{"formula": "C9Fe3O9Te2", "sg": "#2", "case": "at a pressure of 0.5 GPa", "xc": "rVV10", "volume [Å^3/atom]": 16.1, "observed": "C9Fe3O9Te2 (P-1) at ambient pressure: volume = 17.23 Å³/atom (diffraction)"}
{"formula": "Ca2SnPbAsP", "sg": "P4mm", "case": "+2% biaxial strain in the (001) plane", "xc": "HSE06", "calculated energy gap [eV]": 0.00}
{"formula": "C3Te2", "sg": "Cmce", "case": "at 2 GPa", "xc": "rev-vdW-DF2", "average DOS within approximately ±0.4 eV of the Fermi level [states/eV per atom]": 0.311}
{"formula": "YPd5Se", "sg": "#123", "case": "+3% uniaxial deformation along [001]", "xc": "PET-OMAD-S (machine-learned potential)", "strain energy per atom [meV per atom]": 6.090, "uniaxial stress (tension positive) [GPa]": 3.984}